PBEsol predicts that HfGeO4 [P-4m2] (remark: doubtful) has a hole conductivity effective mass (directional harmonic mean) of 1.549 m_0.
PET-OMat-S (machine-learned potential) predicts that C1 N1 Nb1 Ta1 [No. 156] ((0001) biaxial strain, ε∥ = +1%, ε⊥ = 0) has an E(ε) − E(0) of 4.854 meV/atom and an average in-plane normal stress (+ tensile, − compressive) of 6.865 GPa.
PBEsol gives Ta3Nb3Ge2 [R32] a unit-cell parameter a of 7.228 Å, a c-axis length of 8.855 Å, a mass density of 12.02 g/cc and an average nearest-neighbor distance ⟨dNN⟩ of 2.630 Å.
LDA (VWN) gives intermetallic TiNbAl6 [No. 65] a density of states within about 0.2 eV of the Fermi energy of 0.325 states/eV per atom.
PBEsol gives LiMoN2 [R3m] (+2% biaxial strain in the (10-10) plane, other dimensions held) a density of states within about 0.2 eV of the Fermi energy of 0.648 states/eV per atom and a mean Fermi velocity ⟨vF⟩ of 2.874 10⁵ m/s.
PET-MAD-S 1.6 (machine-learned potential) gives SrMg2P2 (strontium magnesium phosphide) [No. 164] an elastic tensor component C44 of 47.83 GPa.
HSE06@PBE predicts that 3R-MoS2 [R3m] (-1% biaxial strain in the (0001) plane) has a calculated band-gap energy of 1.3 eV.
PBE predicts that PbFCl [P63/mmc] has a hole conductivity effective mass (directional harmonic mean) of 1.058 m_0.
Experiment gives ZnCu (Pm-3m) a volume of 12.77 Å³/atom (diffraction). PBEsol predicts that beta-brass (ZnCu) [No. 221] has a volume of 12 Å³ per atom.
In experiments on unstrained Fe4N (Pm-3m), the saturation moment per atom is 1.77 μB. LDA (VWN) predicts that tetrairon nitride [No. 221] (+1% uniaxial deformation along [001]) has a magnetization M of 1.5 Bohr magnetons per atom.
vdW-DF predicts that intermetallic Fe6CoNi [No. 38] ((001) biaxial strain, ε∥ = +1%, ε⊥ = 0) has a magnetization M of 2.2 Bohr magnetons per atom.
LDA gives Cd1 S1 Se4 [No. 31] a calculated minimum direct energy gap of 0.561 eV.
In experiments on WN (P-6m2), the volume is 10.23 Å³/atom (diffraction). PET-OMat-S (machine-learned potential) gives tungsten mononitride [No. 194] a volume of 10 Å³ per atom.
PBE predicts that C1 O1 Ti2 [No. 166] ((11-20) plane strained biaxially by +1%) has a density of states within about 0.2 eV of the Fermi energy of 0.442 states/eV per atom, an E(ε) − E(0) of 2.957 meV/atom and an average in-plane normal stress (+ tensile, − compressive) of 4.428 GPa.
r²SCAN gives O6 Pb2 Sb1 Ta1 [No. 38] a calculated minimum direct energy gap of 1.186 eV.
HSE06@PBE gives ordered W0.75Mo0.25O3 [No. 75] ((001) plane strained biaxially by -1%) a calculated minimum direct energy gap of 2.347 eV.